Simulation summary

Formula & Symmetry & System & Theory & Average volume per atom [Å3/atom] & experiment \\
\hline
W2Ge & P-3m1, No. 164 & - & r²SCAN+rVV10 & 16 & - \\
CdZn2S2Se & I-4m2 & at 3 GPa & MS0 & 22 & - \\
YScIn2N4 & P2/m & - & TM & 13 & - \\
Fe2Pt & Cmmm, No. 65 & - & vdW-DF2 & 14 & - \\
ZnWN2 & P6_3/mmc, No. 194 & - & DFT (PBEsol) & 10 & - \\
silver & Fm-3m, No. 225 & ε_biax = +3% in the (111) plane & SCC-DFTB (tight binding) & 20 & unstrained Ag (Fm-3m): volume = 17.05 Å³/atom (293 K, diffraction) \\
Sc2Pd2ZnAu & Amm2, No. 38 & - & hybrid DFT (HSE06) & 17 & - \\
Ba2Pt2Zn & R-3m, No. 166 & - & HSEsol & 33 & - \\